Calculated properties

Compound; Symmetry; System; Theory; Mean atomic volume [Å^3/atom]; lab value
InAlPSb; R3m; +1.2% uniaxial strain along [1-100]; r²SCAN; 27.6; -
wurtzite HgTe; P6_3mc; -; SevenNet-l3i5 (machine-learned potential); 37.0; HgTe (F-43m): volume = 33.50 Å³/atom (diffraction)
MoMnTa8; P-1; at 7.5 gigapascals; PBEsol; 16.2; -
NiVBaP2; I-4m2; (110) in-plane biaxial strain of +1.6%; r²SCAN; 19.9; -
MgO2; Immm; -; HSE06; 9.5; -
Au2B; Pnnm; -; HSE06; 15.4; -
Sn2BaTe3; P-3m1; -; MS-B86bl; 36.3; -
CaSb2HfO6; R3; -; TM; 15.8; -
GdNaSe2; R-3m; -; PET-OMat-S (machine-learned potential); 26.6; -
GaAl2BAs4; Pmm2; -; HSEsol; 20.0; -
Sr3Se2Te; P-3m1; -; N12; 32.1; -
Al4In2P3Sb3; P3m1; (11-20) in-plane biaxial strain of -2%; HSE06; 25.7; -
CuK4CsO2Se; P4/mmm; uniaxially strained by +0.75% along [001]; MACE-MPA-0 (machine-learned potential); 29.9; -
MgBaSe2; Pmmn; -; r2SCAN+SOC; 28.9; -
InAl3As4; I-42m; -; PET-OMat-S+D3(BJ) (machine-learned potential); 24.0; -
Ta4W3Nb2; P-3m1; -; SevenNet-0 (machine-learned potential); 17.4; -